Calculated properties

ZrVCu [Imma], on the lattice of ZrVIr
functional: r²SCAN
average nearest-neighbour interatomic distance: 2.676 angstrom
mean distance between the copper site and the 12 closest atoms: 2.819 angstrom

LiZrIrGe [F4̄3m, No. 216]
functional: DFT-LDA
conduction-band effective mass: 0.46 m0

NiLi₇ [Fm3̄m, No. 225]
functional: PBEsol+DMFT
maximum long-time d-shell magnetic moment in the paramagnetic phase: 0.189 Bohr magnetons
maximum equal-time d-shell moment: 0.945 Bohr magnetons
m*/m_band: 1.267

Cd₂PbSe₂S₂ [Fmm2, No. 42]
functional: GGA-PBEsol
enthalpy of formation: -0.33 eV atom⁻¹

Mg4Sc4CoNi [Cmmm]
functional: vdW-DF-cx
density of states N(E) averaged over approximately EF ± 0.4 eV: 0.710 states/eV per atom
spin polarization near the Fermi level: -2.28 %
maximum spin magnetic moment on a single atom: 0.388 Bohr magnetons

Sn₂Cd₄SeTe₅ [P3m1, No. 156]
functional: r²SCAN
enthalpy of formation: -0.39 eV atom⁻¹

LuSeF [P63/mmc]
functional: PET-MAD-S 1.6 (machine-learned potential)
direction-averaged lattice contribution to the thermal conductivity at 300 K: 3.999 W/m-K
lattice thermal conductivity κ⊥ (normal to c) at 300 K: 4.025 W/m-K
κph ∥ c at 300 K: 3.947 W/m-K
average lattice thermal conductivity of the isotopically pure crystal at 300 K: 4.073 W/m-K

Zr₂RuGe [P2₁/m, No. 11]
functional: PBEsol+DMFT
maximum long-time d-shell magnetic moment in the paramagnetic phase: 0.015 Bohr magnetons
maximum equal-time d-shell moment: 1.502 Bohr magnetons
m*/m_band: 1.035

Mg₄PtZnGe₂ [P6̄m2, No. 187]
functional: PET-OMat-S (machine-learned potential)
single-crystal elastic constant C44: 27.43 GPa
νH: 0.328
isotropic aggregate VP: 4.299 km/s
vt (polycrystal): 2.176 km/s
Debye temperature from elastic wave velocities: 273.5 K

K₂MgCl₂I₂ [I4/mmm, No. 139]
functional: r2SCAN+D4
conduction-band effective mass: 0.45 m0

ordered In₀.₇₅Ga₀.₂₅Sb [I4̄2m, No. 121]
functional: HSE
conduction-band effective mass: 0.02 m0

Ir₅Si [Cmmm, No. 65]
functional: vdW-DF-cx
remark: doubtful: it includes the strain energy of another functional's geometry
enthalpy of formation: -0.10 eV atom⁻¹

BaGa₂Se₂Te₂ [Cccm, No. 66]
functional: HSE
computed band gap: 1.88 eV

AlB₃As₄ [R3m, No. 160]
functional: DFT-LDA
density of states N(E) averaged over approximately EF ± 0.2 eV: 0.088 states/eV per atom

wolframite-type magnesium molybdate
functional: HSE
computed band gap: 3.94 eV
experiment: MgMoO4 (C2/m): band gap 4.97 eV (single crystal, optical absorption edge)

cubic Laves phase TiCo₂, under biaxial strain of +1% in the (110) plane
functional: HSE12
lowest zone-center optical phonon frequency (negative if imaginary): -108.6 cm⁻¹

ordered Ge₀.₅Si₀.₅O₂ [I4₁md, No. 109], under uniaxial strain of +2% in the [110] direction, other dimensions fixed
functional: PBE0
computed band gap: 5.78 eV

NbMnGa [I4mm]
functional: GGA-PBEsol
single-crystal elastic constant C12: 122.4 GPa
single-crystal elastic constant C13: 158.7 GPa
single-crystal elastic constant C33: 231.0 GPa
single-crystal elastic constant C44: 41.04 GPa
maximum spin magnetic moment on a single atom: 0.189 Bohr magnetons
νH: 0.369

Pd₂CuAl₃ [P4/mmm, No. 123]
functional: PET-OMat-S (machine-learned potential)
lowest zone-center optical phonon frequency (negative if imaginary): 83.19 cm⁻¹

As₂O₂Se [I4/mmm, No. 139]
functional: BEEF-vdW
enthalpy of formation: -0.46 eV atom⁻¹

3R-tungsten diselenide, under biaxial strain of +1% in the (0001) plane
functional: GFN1-xTB (tight binding)
remark: doubtful: it relaxed to a cell whose proportions differ from the given one's by over 8%
total energy per atom referenced to zero strain: 2.325 meV atom⁻¹
average of the two in-plane principal stresses (tension taken as positive): 1.954 GPa

MgCrH6 [R-3]
functional: GGA-PBEsol
remark: doubtful
maximum spin magnetic moment on a single atom: 1.747 Bohr magnetons

Zn7SeTe6 [R3m]
functional: r²SCAN
a: 4.282 angstrom
c-axis length: 73.32 angstrom
density ρ: 5.572 g cm⁻³
average nearest-neighbour interatomic distance: 2.603 angstrom

Co4HfNbSi4 [Cmmm], +2.4% uniaxial strain along [100], other dimensions held
functional: MACE-MPA-0 (machine-learned potential)
remark: without LO-TO splitting
highest Γ-point phonon frequency: 471 cm⁻¹